DFT results

Q: What does HSE06 give for K2Mg2SbBi [P21/m]?
A: The volume per atom is 32.9 Å³/atom.

Q: What does SevenNet-l3i5 (machine-learned potential) give for PdSi3P4 [I-42m]?
A: The volume per atom is 18.7 Å³/atom.

Task: estimate the MACE-MPA-0 (machine-learned potential) result for CdSbS2Cl [C2/m].
Answer: volume per atom 25.4 Å³/atom
Experiment gives CdSbS2Cl (Pnma) a volume of 23.80 Å³/atom (293 K, diffraction).

Q: What does HSE06 give for ZrCdAl2 [P4/mmm]?
A: The volume per atom is 18.4 Å³/atom.

Task: estimate the GFN1-xTB (tight binding) result for TiC [P63/mmc] (at 6 GPa).
Answer: volume per atom 10.2 Å³/atom
In the lab, TiC (Fm-3m) at ambient pressure shows a volume of 10.13 Å³/atom (diffraction).

Q: What does r2SCAN give for CuNbO3 [P21/c] (+1.6% biaxial strain in the (100) plane)?
A: The volume per atom is 11.2 Å³/atom.
Measurements on unstrained CuNbO3 (C2/m) find a volume of 13.54 Å³/atom (diffraction).

Task: estimate the PBEsol result for SrIn2O4 [Ama2] (-0.75% biaxial strain in the (001) plane).
Answer: volume per atom 17.1 Å³/atom
In experiments on unstrained SrIn2O4 (Pnma), the volume is 13.10 Å³/atom (diffraction).

Q: What does PET-OMAD-S+D3(BJ) (machine-learned potential) give for Ag2HgGeTe2S2 [C2]?
A: The volume per atom is 25.4 Å³/atom.